First-principles data

compound & space group & system & experiment & functional & remark & result \\
\hline
epsilon-Hf$_3$N$_2$ & - & - & a = 3.206, c = 23.26 Å (ε, X-ray powder diffraction) & PBE & - & lattice constant a 3.218 Å; lattice constant c 23.33 Å; density 13.41 g/cm³; mean distance to the nearest neighbour 2.272 Å \\
AlB3N4 & R3m & at 1.5 GPa & - & PBE & - & lattice constant a 2.707 Å; lattice constant c 26.69 Å; density 3.396 g/cm³; mean distance to the nearest neighbour 1.581 Å; shortest distance from B to its first shell of neighbours 1.527 Å; longest distance from B to its first shell of neighbours 1.651 Å \\
CdI$_2$ & - & 2D form & - & vdW-DF-cx & - & ionization potential 6.09 eV \\
NbHf$_2$TiO$_8$ & Cmm2 & strained +4.5% in shear between [001] and [100] & - & LDA & doubtful & density of states within about 0.4 eV of the Fermi level 0.351 states/eV per atom; spin polarisation near the Fermi level 34.47 % \\
Ti3S5Te & - & sheet & - & MACE-MPA-0 (machine-learned potential) & - & formation energy -1.21 eV per atom \\
TaNbMo2Al12 & Pmmm & - & - & LAK & - & density of states within about 0.4 eV of the Fermi level 0.354 states/eV per atom \\
TbN & Fm-3m & - & - & PET-OMat-S (machine-learned potential) & - & longitudinal speed of sound in a polycrystal 5.798 km/s; transverse speed of sound in a polycrystal 3.558 km/s; elastic Debye temperature 473.0 K \\
MoTiTe$_4$ & - & 2D form, cell parameters taken from WMoTe$_4$ & - & optB88-vdW & - & density of states within about 0.2 eV of the Fermi level 0.807 states/eV per atom \\
breithauptite (NiSb) & - & biaxially strained by +2% in the (0001) plane & - & PBEsol & - & strain normal to the (0001) plane -1.741 % \\
MnFe3Co2Ni2 & Fmmm & -1% biaxial strain in the (001) plane & - & PET-OMat-S (machine-learned potential) & - & volume 11.5 Å³ per atom \\
ordered Ga$_{0.75}$Al$_{0.25}$N & Amm2 & under uniaxial strain of +1% in the [010] direction & Ga0.75Al0.25N (alloy): optical gap = 4.2 eV (film, nanostructure, 10 K, approximate absorption edge, waveguide layer in GaN quantum dot heterostructure, photoluminescence excitation) & HSE06@PBE & - & calculated band gap 3.49 eV \\
PbTaGe$_2$ & P$\bar{4}$m2 & - & - & PET-OMAD-S (machine-learned potential) & - & formation energy 0.68 eV per atom \\
Mo$_2$NbW & Imm2 & - & - & PBE & - & calculated band gap 0.00 eV \\
Zr$_2$PbSrO$_6$ & P4/mmm & - & - & r2SCAN+rVV10 & doubtful & hole mass (harmonic mean over directions) 1.491 m_e \\
HfGeO$_4$ & Cmmm & biaxially strained by +2% in the (001) plane & - & PBE & - & mean electron effective mass 0.35 electron masses \\
zinc-blende HgO & - & - & HgO (Imm2): volume = 16.13 Å³/atom (diffraction) & MACE-MPA-0 (machine-learned potential) & - & volume 18.7 Å³ per atom \\
AlIn$_2$ScN$_4$ & Cmmm & - & - & PBEsol & - & calculated smallest direct gap 1.057 eV \\
AlSc$_3$YN$_5$ & Cm & biaxially strained by +0.5% in the (010) plane & - & PBEsol & - & energy relative to the unstrained cell 0.528 meV/atom; mean in-plane stress, positive in tension 1.880 GPa \\
ordered Zr$_{0.2}$Ti$_{0.8}$N & R$\bar{3}$m & +2% strain along the [0001] axis, no transverse cell relaxation & - & PBEsol & - & mean distance to the nearest neighbour 2.139 Å; shortest distance from Ti to its first shell of neighbours 2.117 Å; longest distance from Ti to its first shell of neighbours 2.139 Å \\
ordered Ge$_{0.25}$Si$_{0.75}$O$_2$ & Immm & - & - & MACE-MPA-0 (machine-learned potential) & - & formation energy -2.52 eV per atom \\
rutile VO$_2$ & P4$_2$/mnm & biaxially strained by +1.2% in the (001) plane & - & MACE-MPA-0 (machine-learned potential) & - & energy relative to the unstrained cell 2.235 meV/atom; mean in-plane stress, positive in tension 2.466 GPa \\
SnLi$_4$SiP$_4$ & Amm2 & - & - & PBEsol & - & lattice constant a 10.36 Å; lattice constant b 3.225 Å; lattice constant c 10.79 Å; density 2.750 g/cm³; mean distance to the nearest neighbour 2.396 Å; shortest distance from Li to its first shell of neighbours 2.402 Å \\
Ga$_2$InSc$_2$Y$_2$N$_7$ & Imm2 & biaxially strained by +1% in the (010) plane & - & r2SCAN & doubtful & mean electron effective mass 0.40 electron masses \\
SnO2 & I-42d & - & SnO2 (tetragonal, P42/mnm): band gap = 3.6 eV & r2SCAN & - & calculated smallest direct gap 2.962 eV \\
NaCuO & I4/mmm & - & - & PBEsol+U & - & mean electron effective mass 0.62 electron masses \\
Ga$_3$In$_2$NAs$_4$ & R3m & - & - & LDA & - & formation energy -0.20 eV per atom \\
Nb$_2$TaN$_3$ & P$\bar{6}$m2 & under uniaxial strain of +1% in the [11$\bar{2}$0] direction & - & PBEsol & - & volume 10.7 Å³ per atom \\
Mn$_2$Na$_7$CsO$_6$ & C2/m & - & - & r2SCAN & - & largest spin moment on one atom 4.280 μB \\
TiPbLa$_2$O$_6$ & R$\bar{3}$ & +3.6% equibiaxial strain in (0001), other strain components zero & - & LDA & - & calculated smallest direct gap 2.039 eV \\
Al$_2$CoRu & I4/mmm & - & - & revPBE & - & density of states within about 0.2 eV of the Fermi level 0.503 states/eV per atom \\
CdCaCl$_4$ & - & 2D form & - & PBEsol & without LO-TO splitting & highest zone-center phonon frequency 279 cm⁻¹ \\
Cd3PBi & Cmme & at 2 GPa & - & PBEsol & - & volume 24.8 Å³ per atom \\